Calculated properties

rSCAN predicts that CsLaIrO4 (I4mm) (remark: doubtful: it includes the strain energy of another functional's geometry) has a formation energy of -1.9 eV per atom.
optB88-vdW gives InTaSe4 (P-6m2) a theoretical band gap of 0.0 eV.
DFT-PBEsol predicts that Y2GeSiO7 (Cm) (+2% biaxial strain in the (001) plane, other dimensions held) has an electron effective mass of 0.47 electron masses.
DFT-r2SCAN predicts that TaWMo2P4 (Pmm2) has a density of states within about 0.2 eV of the Fermi level of 0.414 states/eV per atom.
SCAN predicts that Co2PtNi (C2/m) (+1.2% biaxial strain in the (001) plane) has a density of states within about 0.2 eV of the Fermi level of 0.820 states/eV per atom, a mean Fermi velocity of 3.700 10⁵ m/s, a spin polarisation near the Fermi level of -59.35 % and a largest spin moment on one atom of 2.023 μB.
RPBE predicts that cubic PbHfO3 (Pm-3m) (remark: doubtful) has a hole mass (harmonic mean over directions) of 1.778 m_e.
DFT-r2SCAN predicts that SrPd2AsBi (I4mm) has a density of states within about 0.2 eV of the Fermi level of 0.404 states/eV per atom.
WC gives SnVS4 (P-6m2) a magnetic moment of 0.1 μB per atom.
Experimentally, unstrained NbN (Fm-3m) has a C44 of 117 GPa (295 K, neutron scattering), a Poisson's ratio of 0.26 (sound velocity) and a Debye temperature of 363 K (calorimetric, heat capacity). Experimentally, unstrained NbN (hexagonal epsilon-NbN, P63/mmc) has a longitudinal speed of sound of 8.77 km/s (ceramic, 300 K, ultrasonic interferometry) and a transverse speed of sound of 4.91 km/s (ceramic, 300 K, ultrasonic interferometry). DFT (LDA) predicts that rock-salt NbN (in the unit cell of ZrN) has an elastic constant C44 of 72.06 GPa, a Poisson's ratio (Hill average) of 0.290, a longitudinal speed of sound in a polycrystal of 6.605 km/s, a transverse speed of sound in a polycrystal of 3.590 km/s and an elastic Debye temperature of 526.4 K.
DFT-PBE gives Sn2GeC (P-4m2) (P = 4 GPa) a density of states within about 0.2 eV of the Fermi level of 0.172 states/eV per atom and a mean Fermi velocity of 3.861 10⁵ m/s.
DFT-PBE predicts that Mg3FeB8 (Cmmm) ((001) plane strained biaxially by +0.5%) has a longest distance from B to its first shell of neighbours of 1.802 Å and a strain normal to the (001) plane of -0.110 %.
Experimentally, TiB (Pnma) has a = 6.14, b = 3.06, c = 4.57 Å (polycrystal, Debye-Scherrer X-ray powder diffraction, on the paper's own axes) and a density of 4.57 g/cm³. DFT-PBEsol gives B27-TiB a lattice constant a of 6.063 Å, a lattice constant b of 3.033 Å, a lattice constant c of 4.528 Å, a density of 4.680 g/cm³ and a mean distance to the nearest neighbour of 2.070 Å.
optB88-vdW gives hexagonal close-packed Li ((11-20) plane strained biaxially by +3.6%) (remark: without LO-TO splitting) a highest zone-center phonon of 287 cm⁻¹.
Experimentally, unstrained SrSnO3 (Pnma) has a volume of 13.13 Å³/atom (diffraction). PET-OMat-S+D3(BJ) (machine-learned potential) predicts that cubic SrSnO3 (Pm-3m) (-2% [111] uniaxial strain) has a volume of 14 Å³ per atom.
DFT (LDA) gives hcp Re ((0001) plane strained biaxially by -0.75%) (remark: doubtful) a mean Fermi velocity of 5.597 10⁵ m/s.
DFT (LDA) predicts that NbW2ReSe8 (Pmm2) (remark: doubtful: it includes the strain energy of another functional's geometry) has a formation energy of -0.7 eV per atom.